{"formula": "Hf5Bi4", "sg": "I4/m", "case": "-0.8% biaxial strain in the (001) plane", "xc": "r2SCAN+rVV10", "computed band-gap energy [eV]": 0.00}
{"formula": "GeSi6C", "sg": "Amm2", "case": "-1.5% uniaxial strain along [001]", "xc": "r2SCAN", "lattice constant a [Å]": 3.682, "lattice parameter b [Å]": 7.428, "c [Å]": 10.27, "theoretical density [g cm⁻³]": 2.992, "mean nearest-neighbour distance [Å]": 2.142, "distance from germanium to the closest atom in its first coordination shell [Å]": 2.290}
{"formula": "Ge2TiSnO6", "sg": "Fm-3m", "xc": "SevenNet-0 (machine-learned potential)", "volume [Å^3/atom]": 12.5}
{"formula": "Pb2TiBiSe6", "sg": "R-3", "case": "-2% biaxial strain in the (0001) plane", "xc": "PBEsol", "volume [Å^3/atom]": 27.2}
{"formula": "FeGa5", "sg": "I4/mcm", "xc": "PET-OMat-S (machine-learned potential)", "formation energy from the elements [eV atom⁻¹]": -0.10}
{"formula": "Ta5Nb3N6", "sg": "C2/m", "xc": "PET-OMat-S (machine-learned potential)", "shear modulus (VRH average) [GPa]": 143.8, "Young's modulus (Voigt–Reuss–Hill average) [GPa]": 369.4, "ν_H": 0.284, "longitudinal wave speed c_L in a polycrystal [km/s]": 6.190, "transverse wave speed c_T in a polycrystalline solid [km/s]": 3.397, "elastic Debye temperature θ_D [K]": 491.6}
{"formula": "Mn2N", "sg": "Pnnm", "measured": "Mn2N (orthorhombic, Pbcn): ordered moment 1.6 μB (for Mn, 120 K)", "xc": "HSE06", "highest spin magnetic moment among all atomic sites [Bohr magnetons]": 3.262}
{"formula": "MoPtCo", "sg": "P21/m", "xc": "MACE-MPA-0 (machine-learned potential)", "shear modulus (VRH average) [GPa]": 106.2, "Young's modulus (Voigt–Reuss–Hill average) [GPa]": 279.4, "ν_H": 0.316, "longitudinal wave speed c_L in a polycrystal [km/s]": 5.304, "transverse wave speed c_T in a polycrystalline solid [km/s]": 2.751, "elastic Debye temperature θ_D [K]": 382.1}
{"formula": "HfTaAl", "sg": "P63/mmc", "xc": "LDA", "volume [Å^3/atom]": 17.5}
{"formula": "Pb3Cd2S3Te2", "sg": "R3m", "case": "+3% uniaxial strain along [1-100]", "xc": "HSE06", "mean strain normal to the load axis [%]": -0.119}
{"formula": "Sc3Ni2Cu", "sg": "P-3m1", "case": "-1.6% biaxial strain in the (0001) plane", "xc": "PBEsol", "volume [Å^3/atom]": 15.4}
{"formula": "CeAuOS", "sg": "Cmme", "xc": "r2SCAN", "magnetic moment per atom [μB/atom]": 0.24}
{"formula": "ordered Sn0.5Si0.5O2", "sg": "P312", "case": "-1.5% biaxial strain in the (0001) plane", "xc": "r2SCAN", "lattice constant a [Å]": 5.220, "c [Å]": 19.36, "theoretical density [g cm⁻³]": 3.065, "lattice strain perpendicular to the (0001) planes [%]": 0.970}
{"formula": "Co2WSi3", "sg": "P-4m2", "case": "+1.6% biaxial strain in the (001) plane", "xc": "LDA", "computed band-gap energy [eV]": 0.18}
{"formula": "SnSi7C3Ge5", "sg": "R3m", "xc": "PBEsol", "volume [Å^3/atom]": 17.6}
{"formula": "Y4HfTi3O14", "sg": "R-3m", "xc": "PBEsol", "volume [Å^3/atom]": 11.8}
{"formula": "InSiTe3", "sg": "P-31m", "xc": "HSE03", "computed minimum direct band gap [eV]": 1.123, "median optical transition energy [eV]": 3.831}
{"formula": "IrGa4Al", "sg": "I4/mcm", "case": "-1.2% biaxial strain in the (001) plane", "xc": "r2SCAN", "lattice strain perpendicular to the (001) planes [%]": 0.863}
{"formula": "CaMg2Ir", "sg": "Cmcm", "case": "-1% biaxial strain in the (001) plane", "xc": "PET-OMAD-S (machine-learned potential)", "energy relative to the unstrained structure [meV atom⁻¹]": 1.318, "average in-plane normal stress (+ tensile, − compressive) [GPa]": -0.979}
{"formula": "Cd2SiGeP3Sb", "sg": "P1", "case": "on the lattice of Cd2SiGeP3As", "xc": "r2SCAN", "computed minimum direct band gap [eV]": 0.997}
{"formula": "LiAgSc2Se4", "sg": "I-4", "xc": "MACE-MPA-0 (machine-learned potential)", "softest optical mode frequency at q = 0 (negative if unstable) [cm⁻¹]": 33.99}
{"formula": "Fe5CoNi", "sg": "R3m", "xc": "MACE-MPA-0 (machine-learned potential)", "softest optical mode frequency at q = 0 (negative if unstable) [cm⁻¹]": 40.44}
{"formula": "Ti2NbCoSi4", "sg": "Pmmm", "xc": "LDA", "density of states within about 0.2 eV of the Fermi energy [states/eV per atom]": 0.785}
{"formula": "3R-GaSe", "case": "+0.8% uniaxial strain along [1-100]", "measured": "unstrained GaSe (R3m): band gap 2.01 eV (295 K, photoluminescence peak)", "xc": "HSE06+D3", "computed minimum direct band gap [eV]": 1.825, "energy relative to the unstrained structure [meV atom⁻¹]": 0.351, "uniaxial stress (+ tensile, − compressive) [GPa]": 0.775}
{"formula": "MgAl2S4", "sg": "R-3m", "xc": "rev-vdW-DF2", "elastic stiffness constant C13 [GPa]": 15.40, "elastic stiffness constant C33 [GPa]": 53.32, "elastic stiffness constant C44 [GPa]": 12.96, "ν_H": 0.273}
{"formula": "CaCu5-type LaNi5", "sg": "P6/mmm", "case": "+2.25% shear strain between [0001] and [11-20]", "xc": "PBEsol", "magnetic moment per atom [μB/atom]": 0.21}
{"formula": "Fe4ZnGaN2", "sg": "P-6m2", "xc": "HSE06", "remark": "doubtful: the cell isn't fully relaxed", "density of states within about 0.2 eV of the Fermi energy [states/eV per atom]": 0.257, "spin polarization near the Fermi level [%]": -1.06, "highest spin magnetic moment among all atomic sites [Bohr magnetons]": 3.465}
{"formula": "Sr4GaSi3", "sg": "Pmm2", "xc": "r2SCAN", "formation energy from the elements [eV atom⁻¹]": -0.54}
{"formula": "GaAl4BSb6", "sg": "P3m1", "xc": "PET-OMAD-S (machine-learned potential)", "remark": "without LO-TO splitting", "highest phonon wavenumber at q = 0 (without LO–TO splitting) [cm⁻¹]": 539}
{"formula": "WSn3S5Se3", "sg": "Cm", "xc": "r2SCAN", "density of states within about 0.4 eV of the Fermi energy [states/eV per atom]": 0.384}
{"formula": "GdYSb2", "sg": "R-3m", "xc": "r2SCAN", "magnetic moment per atom [μB/atom]": 1.75}
{"formula": "YRu3AlSn", "sg": "P6/mmm", "xc": "LDA", "density of states within about 0.4 eV of the Fermi energy [states/eV per atom]": 1.119, "relative energy vs. P-6m2 ordering [meV atom⁻¹]": 0.031}